Compound  Space group  Case  experiment  Theory  Remark  Result
monoclinic TaVW₂  P2/m, no. 10  lattice parameters set to TaNbW₂ values  -  r2SCAN  -  mean distance to the nearest neighbour 2.766 Å; mean distance from the V site to its 8 nearest neighbours 2.782 Å
CuAu-ordered GaAlAs₂  -  -  -  LDA  -  computed band gap 1.0 eV
cubic boron monophosphide  -  -2% (110) biaxial strain  -  TM  -  energy relative to the unstrained cell 13.43 meV/atom; mean in-plane stress, positive in tension -9.524 GPa
cubic CaCo₃B  Pm3̄m, no. 221  -  -  HSE06  doubtful  energy of formation 0.0 eV/atom
orthorhombic Sc₂Ga₂InN₅  Immm, no. 71  -  -  SevenNet-0 (machine-learned potential)  -  energy of formation -0.7 eV/atom
cubic GaSc₂Au  Fm3̄m, no. 225  -  -  r2SCAN  -  density 7.698 g/cm³; mean distance to the nearest neighbour 2.923 Å; lattice constant a 6.751 Å; mean distance from the Ga site to its 8 nearest neighbours 2.923 Å
spinel sodium wolframate  -  -  volume 13.59 Å³/atom (298 K, diffraction)  PET-MAD-S 1.6 (machine-learned potential)  -  volume 13 Å³/atom
tetragonal Ta₄NiAl  I422, no. 97  -  -  MACE-MPA-0 (machine-learned potential)  without LO-TO splitting  top optical phonon 362 cm-1
tetragonal KNa₃Se₂  P4̄m2, no. 115  -  -  PBEsol  without LO-TO splitting  top optical phonon 202 cm-1
orthorhombic Pt₂Co₅NiGe₄  Fmm2, no. 42  -  -  SevenNet-0 (machine-learned potential)  -  energy of formation -0.2 eV/atom
rhombohedral Si₂I  R3̄m, no. 166  -  -  rev-vdW-DF2  -  computed smallest direct gap 0.753 eV
orthorhombic CuGaSeTe  I2₁2₁2₁, no. 24  -  CuGaSeTe (I-42d): band gap 1.4 eV (film, optical transmittance and reflectance)  HSE06  -  computed smallest direct gap 1.231 eV
tetragonal Li₂NaTaS₄  P4̄2m, no. 111  +4.5% (001) biaxial strain  -  r2SCAN+D3(BJ)  -  energy relative to the unstrained cell 11.39 meV/atom; mean in-plane stress, positive in tension 1.211 GPa
trigonal BaAlSnH  P3m1, no. 156  -  -  RPA@r2SCAN  -  energy of formation -0.6 eV/atom
cubic Pd₂AgZn  Fm3̄m, no. 225  under 4 GPa pressure  -  HSE06  without LO-TO splitting  top optical phonon 204 cm-1
rhombohedral Cd₂Zn₃SSe₄  R3m, no. 160  -4.5% (112̄0) biaxial strain  -  r2SCAN+rVV10  -  energy relative to the unstrained cell 31.20 meV/atom; mean in-plane stress, positive in tension -4.471 GPa
monoclinic NaInSTe  Cc, no. 9  -  -  HSE06  doubtful: it includes the strain energy of another functional's geometry  energy of formation -0.9 eV/atom
CaPdPtGa2  I-4m2  -  -  optB88-vdW  doubtful: it includes the strain energy of another functional's geometry  energy of formation -0.8 eV/atom
In4N2PAs  Pm  +4.5% shear strain between [010] and [001]  -  HSE06  -  lowest optical phonon at the zone centre (negative if imaginary) 43.82 cm⁻¹
Mg2InN  R-3m  -  -  LDA  doubtful: it includes the strain energy of another functional's geometry  energy of formation -0.6 eV/atom
tetragonal LiFeI₄  I4̄, no. 82  -  -  PBEsol  not the ground state  elastic Debye temperature 90.98 K
orthorhombic PdB  Cmcm, no. 63  lattice parameters set to NiB values  -  vdW-DF-cx  -  density of states within about 0.2 eV of the Fermi level 0.219 states/eV per atom; mean Fermi velocity 6.800 10⁵ m/s
LiAgSe  Cmme  -  -  B1WC  -  computed band gap 2.6 eV
monoclinic NaLi₃B₂F₁₀  C2/m, no. 12  -0.5% (001) biaxial strain  -  WC  -  volume 11 Å³/atom
monoclinic Li₂SnGeSe₃S  Cm, no. 8  -  -  mBJ  -  mean electron mass 0.52 m_e
trigonal BaLaZn₃In  P3m1, no. 156  -  -  MACE-MPA-0 (machine-learned potential)  doubtful: the cell and its end members may not have kept one structure  energy of mixing from BaLaZn4 and BaLaIn4 in the P6/mmm structure -19.15 meV/atom
trigonal HfTi₅C₃  P31m, no. 157  -  -  PBEsol  -  energy of formation -0.7 eV/atom
rocksalt scandium monoselenide  -  +0.75% (110) biaxial strain  -  LDA  -  density of states within about 0.2 eV of the Fermi level 0.567 states/eV per atom; mean Fermi velocity 6.865 10⁵ m/s; energy relative to the unstrained cell 1.203 meV/atom; mean in-plane stress, positive in tension 1.311 GPa
orthorhombic Ga₃AlSbAs₃  Amm2, no. 38  -  -  HSE06  doubtful: it includes the strain energy of another functional's geometry  energy of mixing from Ga3AlSb4 and Ga3AlAs4 in the Amm2 structure 42.86 meV/atom
rhombohedral CaSr₂Br₆  R3̄m, no. 166  -  -  PBE0  -  computed band gap 6.3 eV
rhombohedral MnSiO₃ (manganese(II) metasilicate)  R3̄, no. 148  +1.6% biaxial (0001) strain at constant perpendicular cell length  -  PBEsol  -  lowest optical phonon at the zone centre (negative if imaginary) 156.7 cm⁻¹
hexagonal SrI₂ (strontium diiodide)  P6̄2m, no. 189  -  SrI2 (Pbca): volume 41.45 Å³/atom (diffraction)  mBEEF  -  volume 40 Å³/atom